First-principles data

PBE0 predicts that WSSe [P-6m2, no. 187] has a calculated E_gap of 2.03 eV. Experimentally, WSSe (P3m1) has an optical gap of 1.89 eV (film, 1 layer, 4 K, reflectance contrast and photoluminescence). PBE gives Sc6GaN7 [Immm, no. 71] (constrained to the Sc6InN7 lattice) a calculated E_gap of 0.31 eV. PBE predicts that 4H-zinc sulfide ((0001)-plane biaxial strain: +1%) has a calculated E_gap of 2.14 eV. In experiments on unstrained ZnS (4H, P63mc), the band gap is 3.85 eV. PBE+D3(BJ) gives GaAl2PAs2 [I-4m2, no. 119] a calculated E_gap of 1.41 eV.